DFT results

rock-salt RbF [Fm-3m]; PBE0; total (electronic + ionic) dielectric constant 7; vs measured: static permittivity 6.48 (293 K)
NbSe3 [P2_1/m]; LDA; bulk modulus 51 GPa
chalcopyrite As2GeMn; r2SCAN+D3; average volume per atom 23 Å^3/atom
tetragonal γ-AlLiO2; r2SCAN+D3; formation energy per atom -3.0 eV/atom; vs measured: formation enthalpy -1190 kJ/mol (298 K, Kubaschewski's thermochemical tables)
Cl5KPb2 [P2_1/c]; PBE0 (remark: it relaxed far from the starting structure); calculated E_g^dir 5.48 eV; vs measured: band gap 4.79 eV (monoclinic)
KNbO3 [Pm-3m]; vdW-DF2; orientation-averaged shear modulus G 108 GPa; tensile modulus (isotropic) 266 GPa; effective isotropic Poisson ratio 0.231; stiffness matrix element C11 352 GPa; stiffness matrix element C12 70.9 GPa; stiffness matrix element C13 70.9 GPa; vs measured: C11 255 GPa (cubic, high-temperature cubic phase), C12 80 GPa (cubic, high-temperature cubic phase)
1:2 ordered perovskite Ba3MgNb2O9; LDA; lattice parameter along the a axis 5.696 Å; c lattice constant 6.992 Å; vs measured: a = 5.775, c = 7.088 Å (diffraction)
L10 FePt [P4/mmm]; vdW-DF3-opt2; Fe spin moment 2.92 μ_B; Pt spin moment 0.00 μ_B; vs measured: ordered moment 2.8 μB (for Fe, by neutron diffraction, on a bulk sample)
LiN3 [C2/m]; optB86b-vdW; average volume per atom 11 Å^3/atom
cubanite (CuFe2S3); revPBE; formation energy per atom -0.4 eV/atom
vulcanite CuTe [Pmmn]; r2SCAN+D3; average volume per atom 22 Å^3/atom; vs measured: volume 22.45 Å³/atom (diffraction)
C40 Si2V; PBE; formation energy per atom -0.5 eV/atom; vs measured: formation enthalpy -125.6 kJ/mol, or -0.4339 eV/atom (hexagonal)